- Pd4Cu2S (P4/mmm): DFT-r2SCAN ΔEf -0.13 eV atom⁻¹
- NaBaTiNbO6 (R3m): DFT-HSE06 volume 12.6 Å^3/atom
- ZrTe2S (P2_1/m), (10-2) surface: r2SCAN+D4 work function 4.47 eV
- Ni3InGeSi (P-6m2): DFT-r2SCAN incompressibility 153 GPa
- TaWReBe (F-43m), (110) surface: DFT-r2SCAN work function 4.11 eV
- LuCdF5 (P21/c): PBE0 optical permittivity ε_opt 2.44, lowest zone-centre optical mode frequency 50 1/cm, highest phonon frequency at Γ with the non-analytical term correction 508 1/cm
- BaTi6O13 (C2/m): r2SCANh net magnetization 0.00 μB per atom
- SrCa3Al3Si5 (Pmm2): isotropic Eliashberg theory in r2SCAN isotropic Eliashberg Tc 4.6 K
- NiGaGe (F-43m): DFT-r2SCAN shear modulus G 43 GPa, modulus of elasticity in tension 116 GPa
- W11ReAlSi23Bi4 (I4/mmm): DFT-r2SCAN ΔEf -0.26 eV atom⁻¹
- PSe (P2_1/c), (001) surface: r2SCAN+rVV10 specific surface energy 0.14 J m⁻²
- Cd4BeTe5 (I-4), (210) surface: r2SCAN+rVV10 specific surface energy 0.40 J m⁻²
- Y4Mg3In14Sn3N24 (P3): Boltzmann equation in r2SCAN (remark: without scattering by electrons) r2SCAN orientationally averaged lattice thermal conductivity κ_lat for 50 nm grains at room temperature 4.1 W/m·K
- SrTiN2 (P4/nmm): DFT-HSE06 calculated minimum vertical gap between the valence and conduction bands 1.99 eV, crystal density 4.72 g/cm³, energy relative to the most stable decomposition products -147 meV atom⁻¹; vs measured: band gap 1.63 eV (polycrystal, optical absorption edge)
- ErHg2Cd (Fm-3m), (211) surface: DFT (LDA) specific surface energy 1.10 J m⁻²
- CaSnSCl2 (Imm2): r2SCAN+rVV10 crystal density 3.02 g/cm³, energy relative to the most stable decomposition products 203 meV atom⁻¹, cohesive energy of the solid 3.97 eV atom⁻¹
- Pb3Bi2Te6 (Cmcm): r2SCAN+rVV10 net magnetization 0.00 μB per atom
- Bi2ZnTiO6 (Pc): DFT-HSE06 calculated band gap 3.26 eV
- Ru3OsSi4 (Im-3m): DFT-PBEsol crystal density 10.14 g/cm³, energy relative to the most stable decomposition products 3 meV atom⁻¹, N(EF) 0.13 per eV per atom
- ZnPt3O7 (R-3): DFT-HSE06 calculated band gap 3.17 eV
- Ba2BiCdO6 (I4/m), start: PBEsol: G0W0@PBEsol Z(EF) from PBEsol-based G0W0 0.52, G0W0 band narrowing at the Fermi level (PBEsol starting point) 0.00 %, occupied quasiparticle bandwidth from one-shot GW on PBEsol 7.07 eV
- CsSrAsSe4 (P2_1): r2SCAN+rVV10 net magnetization 0.00 μB per atom
- ScZr2N3 (P-3m1): DFT-PBEsol volume 11.6 Å^3/atom
- SmBiV2W2O12 (P2_1): Boltzmann equation in r2SCAN+U (remark: without scattering by spins) κL,max/κL,min at room temperature from the r²SCAN+U phonon BTE 1.31, minimum over directions of the lattice thermal conductivity κl at room temperature from Boltzmann transport using r2SCAN with a Hubbard U correction 2.17 W/m·K, r2SCAN+U direction-averaged lattice thermal conductivity κL at room temperature 2.55 W/m·K
- CsNa2Be6(BO3)5 (C2): DFT-r2SCAN static dielectric constant ε0 6.0
- Hg4BeSe5 (I-4): DFT-HSE06 calculated minimum vertical gap between the valence and conduction bands 0.61 eV
- Sc5Zr2AlC6O2 (I4/mmm): DFT-r2SCAN volume 12.1 Å^3/atom
- molybdenite (MoS2) (P6_3/mmc): r2SCAN+rVV10 with the gap of HSE06, with independent particles optical constant k of the film at 365 nm 2.31, 365 nm refractive index (RI) of the film 3.91
- MgSn4Te5 (C2/m), temperature: 600, bands: hse06, carriers: holes, doping: 19: r2SCAN's bands fitted to HSE06's (with spin-orbit coupling) E_CBM − E_VBM of the bands used (HSE06+SOC) 0.26 eV
- MgO (Fm-3m), temperature: 300: DFT-HSE06 κL along c at room temperature (HSE06, phonon BTE) 54.28 W/m·K; vs measured: thermal conductivity 60 W/(m K) (295 K)
- Co3Si7 (Im-3m): DFT-r2SCAN crystal density 5.01 g/cm³, energy relative to the most stable decomposition products 125 meV atom⁻¹, cohesive energy of the solid 4.92 eV atom⁻¹
- LuCuAsO (P4/nmm): DFT-r2SCAN net magnetization 0.00 μB per atom